Computed values

Formula; Space group; System; experimental value; Theory; Remark; Result
CaCdO2; P4/mmm; -; -; DFT-r2SCAN; -; volume 13 Å³/atom
Zn2Co3ReAsS7(2 1 0) surface; P-43m; without spin polarization; -; DFT-r2SCAN; may be polar; surface energy 1.1 J/m2
Au5Ge2As3; P1; -; -; r2SCAN+rVV10; -; "density 11.06 g/cm³; energy above competing phases 130 meV/atom; cohesive energy 3.58 eV/atom; states at Fermi level 0.22 per eV per atom"
C6Te2F12; P21/c; -; -; r2SCAN+rVV10; -; energy of formation -1.3 eV/atom
Tl2OsCOBr2F3; P21/c; -; -; r2SCAN+rVV10; -; volume 22 Å³/atom
orthorhombic CrVO4; -; -; -; r2SCAN+U; -; energy of formation -2.4 eV/atom
K5SiP3; P21/c; -; -; DFT-HSE06; -; least direct HSE06 gap's slope with the logarithm of the volume -5.05 eV
LaZnPO; P4/nmm; -; -; the RPA on a reaction (on r2SCAN's orbitals); -; energy to give off solid Zn by the RPA 0.63 eV per Zn atom
Li2Si2O5·10H2O; C2; -; -; DFT-r2SCAN; -; "shear modulus 20 GPa; Young's modulus 48 GPa"
V2P(1 0 1) surface; Pnma; -; -; DFT-r2SCAN; -; work function 4.2 eV
Sr2In3N2; Cmcm; -; -; DFT-r2SCAN; -; "density 6.18 g/cm³; energy above competing phases 39 meV/atom; cohesive energy 3.44 eV/atom; states at Fermi level 0.09 per eV per atom"
TlCu2AsS4(3 0 1) surface; I-42m; -; -; r2SCAN+rVV10; may be polar; surface energy 0.3 J/m2
K8MnGa7O16(OH)4; P1; -; -; DFT-r2SCAN; -; energy of formation -1.8 eV/atom
Rh2FeIn; P4/mmm; double counting: fixed, bands: r2scan, kelvin: 600; -; r2SCAN+DMFT at 600 K with a fixed double counting, paramagnetic; -; "paramagnet's gap by DMFT 0.0 eV; paramagnet's largest lasting local moment along one axis by DMFT 2.97 μB; largest instantaneous local moment along one axis by DMFT 3.10 μB"
BeCrN2; R3m; -; -; DFT-PBEsol; -; "shear modulus 189 GPa; Young's modulus 467 GPa"
Fe2NiPt; P4/mmm; -; -; DFT-r2SCAN; -; energy of formation -0.2 eV/atom
CaMo; P4/nmm; -; -; DFT-r2SCAN; -; volume 29 Å³/atom
Cr2ZnGe; F-43m; -; -; DFT-r2SCAN; -; "density 6.97 g/cm³; energy above competing phases 207 meV/atom; cohesive energy 2.92 eV/atom; states at Fermi level 0.37 per eV per atom"
Cu2ZnMn(AsO4)2; C2/m; -; -; DFT-HSE06; -; energy of formation -1.2 eV/atom
NiSi; P63/mmc; -; NiSi (Pnma): highest zone-centre phonon = 398 cm⁻¹ (film, Raman scattering at room temperature); PET-MAD, harmonic, on a structure that the potential relaxed and DFT didn't; -; "lowest optical phonon at Γ (negative if imaginary) by a learned potential 186 cm⁻¹; highest phonon at Γ without the LO shift by a learned potential 356 cm⁻¹; lowest phonon among the waves that double the cell (negative if imaginary) by a learned potential -116 cm⁻¹; most imaginary phonon (negative, or 0 if there is none) by a learned potential -116 cm⁻¹; top of the phonon spectrum by a learned potential 394 cm⁻¹"
CdGaAsS; R3m; -; -; DFT-r2SCAN; -; net moment 0.0 μB/atom
Mn3Te4; C2/m; -; -; DFT-r2SCAN; -; volume 26 Å³/atom
Cs2Au2Hg(1 1 0) surface; I4/mmm; -; -; DFT-r2SCAN; -; ionization energy 3.5 eV
MnCoB; Pmma; double counting: fixed, bands: r2scan, kelvin: 600; -; r2SCAN+DMFT at 600 K with a fixed double counting, paramagnetic; -; "paramagnet's gap by DMFT 0.0 eV; instantaneous local moment by DMFT 2.86 μB"